Calculated properties

When NaLi2Mg6Ga3Te12 (space group Pmn21) is calculated with r2SCAN+rVV10, the formation energy is -0.85 eV/atom.
We ran RPA, on RPBE's structures on the (100) surface plane of ullmannite-type PdSbS (sites: 1) and found that its adsorption energy of CO in the RPA is -0.13 eV.
When hexagonal Sr2CuAsTe (space group P63/mmc) is calculated with an optimally tuned hybrid with spin-orbit coupling, the computed band gap is 1.18 eV.
When orthorhombic BaP10 (space group Cmc21) is calculated with evGW0, the computed band gap is 2.15 eV.
We ran r2SCAN on the (010) surface of CuMg8Ni15O24 (space group Cm) and found that its surface energy is 1.07 J/m2.
When hexagonal Mg3ScN3 (space group P63/mmc) is calculated with r2SCAN, the formation energy is -1.19 eV/atom.
We ran r2SCAN on monoclinic Y2Be2SiO7 (space group P21) and found that its density is 4.38 g/cm³. As measured, Y2Be2SiO7 (P-421m) has a density of 4280 kg/m³.
When orthorhombic SrRuIn4 (space group Pmma) is calculated with r2SCAN, the shear modulus is 29 GPa and the Young's modulus is 74 GPa.
When trigonal GaAl3P4 (space group P3m1) is calculated with r2SCAN, the volume is 20.5 Å³/atom.
When BaMoO2F4 (space group P1) is calculated with derived from HSE06, and from the study of self-trapping (r2SCAN, with the carrier's self-interaction removed), with any spin-orbit correction, the computed band gap, with any spin-orbit shift, less the depth of the self-trapped hole's level is 1.99 eV.
We ran HSE06 on triclinic Al7TiV7BO28 (space group P1) and found that its computed band gap is 2.36 eV.
When monoclinic HZO (space group C2/m) is calculated with HSE06, the computed band gap is 5.77 eV.
We ran r2SCAN+rVV10 on cubic FeAl6Ge4S12 (space group I-43m) and found that its computed band gap is 1.11 eV.
We ran RPBE on the (0001) surface of MgCuGaSn3As6 (space group P3m1) and found that its adsorption energy of OH by RPBE is 0.11 eV.
We ran r2SCAN on MgS (space group P4mm) (no spin) and found that its volume is 18.1 Å³/atom. In the lab, MgS (Fm-3m) shows a volume of 17.61 Å³/atom (diffraction).
When trigonal Hg4Zr11N10 (space group P-3m1) is calculated with r2SCAN, the volume is 14.4 Å³/atom.